DFT results

SnP3 [R-3m], at 2 GPa
functional: PBE
remark: without LO-TO splitting
maximum zone-center phonon frequency (no LO-TO splitting): 389 cm⁻¹

GeSi3C3Sn [No. 156], -0.75% (10-10) biaxial strain
functional: CHGNet 0.3.0 (machine-learned potential)
energy difference ΔE with respect to the unstrained lattice: 1.194 meV/atom
mean in-plane stress σ∥ (positive = tensile): -1.576 GPa

ordered In0.5Ga0.5P [No. 31], -1% strain applied along the [100] axis
functional: PBEsol
maximum distance from In to its first-shell neighbors: 2.544 Å
avg. transverse strain εT: 0.248 %

ordered InTe0.5S0.5 [No. 123]
functional: PW91
electronic DOS in a window of about ±0.2 eV centered on the Fermi energy: 0.361 states/eV per atom
mean carrier speed at the Fermi energy: 8.964 10⁵ m/s

CoPtNi2Si4 [No. 6], -2% (001) biaxial strain
functional: GFN1-xTB (tight binding)
remark: doubtful: it relaxed to a cell whose proportions differ from the given one's by over 8%
energy difference ΔE with respect to the unstrained lattice: 6.275 meV/atom
mean in-plane stress σ∥ (positive = tensile): -3.613 GPa

BaCaHf2O6 [P4/mmm]
functional: r²SCAN
electron effective mass m*: 0.49 m₀

TlLaMoO5 [No. 129], at a pressure of 3 GPa
functional: vdW-DF-C09
calculated band gap Eg: 2.65 eV

anatase TiO2 [I41/amd], -1.2% biaxial strain in the (001) plane
functional: PET-OMAD-S (machine-learned potential)
volume per atom: 11.2 Å³ per atom
experiment: unstrained TiO2 (I41/amd): volume = 12.01 Å³/atom (diffraction)

Hf2WTaO8 [No. 65]
functional: PBE
remark: doubtful
electronic DOS in a window of about ±0.4 eV centered on the Fermi energy: 0.500 states/eV per atom

AlB2N3 [No. 12], at a pressure of 1 GPa
functional: LDA
volume per atom: 9.5 Å³ per atom

ordered Mg0.5Zn0.5O [No. 31], -1% (001) biaxial strain
functional: SevenNet-l3i5 (machine-learned potential)
energy difference ΔE with respect to the unstrained lattice: 1.075 meV/atom
mean in-plane stress σ∥ (positive = tensile): -1.339 GPa

2H-SiC [P63mc], -1.5% uniaxial strain along [0001]
functional: WC
electron effective mass m*: 0.35 m₀
experiment: unstrained SiC (alpha, wurtzite, P63mc): electron mass = 0.6 m_e (300 K)

CdHg5S6 [Pm]
functional: PET-OMat-S (machine-learned potential)
Voigt–Reuss–Hill shear modulus: 17.15 GPa
VRH Young's modulus: 46.05 GPa
polycrystalline Poisson's ratio ν (Hill average): 0.343
longitudinal wave speed cL in a polycrystal: 3.258 km s⁻¹
transverse sound velocity vt of the polycrystalline aggregate: 1.595 km s⁻¹
ΘD (elastic): 178.1 K

Ba3SrZr2O8 [Amm2]
functional: PBEsol
remark: doubtful
hole conductivity effective mass (directional harmonic mean): 1.670 m₀

fcc Ti
functional: EAM (force field)
Voigt–Reuss–Hill shear modulus: 34.03 GPa
VRH Young's modulus: 91.54 GPa
elastic stiffness c11: 119.9 GPa
elastic stiffness c12: 87.83 GPa
elastic stiffness c44: 55.99 GPa
polycrystalline Poisson's ratio ν (Hill average): 0.345
experiment: Ti (P63/mmc): shear modulus = 44.8 GPa (99.0% Ti), Poisson's ratio = 0.35 (298 K); Ti (hcp): Young's modulus = 116 GPa (average)

FeWSn2 [No. 4]
functional: PBEsol
electronic DOS in a window of about ±0.2 eV centered on the Fermi energy: 0.790 states/eV per atom
spin polarization near the Fermi level: -49.08 %
highest spin moment of any atom: 2.091 μ_B

GeSi4 [C2/m], +1% uniaxial strain along [010]
functional: SevenNet-l3i5 (machine-learned potential)
volume per atom: 21.1 Å³ per atom

In5AlP4As2 [No. 156], -1% (0001) biaxial strain
functional: r²SCAN
energy difference ΔE with respect to the unstrained lattice: 2.364 meV/atom
mean in-plane stress σ∥ (positive = tensile): -1.497 GPa

VRe3P4 [No. 25]
functional: LDA
electronic DOS in a window of about ±0.2 eV centered on the Fermi energy: 0.415 states/eV per atom

Zn2NiO3 [No. 164]
functional: PBE+U
magnetization M: 0.00 Bohr magnetons per atom

ZrWMo2S8 [Pmm2]
functional: GFN1-xTB (tight binding)
remark: doubtful: it relaxed to a cell whose proportions differ from the given one's by over 8%; without LO-TO splitting
maximum zone-center phonon frequency (no LO-TO splitting): 402 cm⁻¹

ordered Ge0.5Sn0.5O [No. 11]
functional: MACE-MPA-0 (machine-learned potential)
remark: doubtful: it includes the strain energy of another functional's geometry
formation enthalpy: -1.28 eV/atom

NaBiO3 [R-3c]
functional: SevenNet-0 (machine-learned potential)
formation enthalpy: -1.13 eV/atom

Fe3Zn [No. 221]
functional: PET-OMat-S (machine-learned potential)
bulk elastic modulus: 130 GPa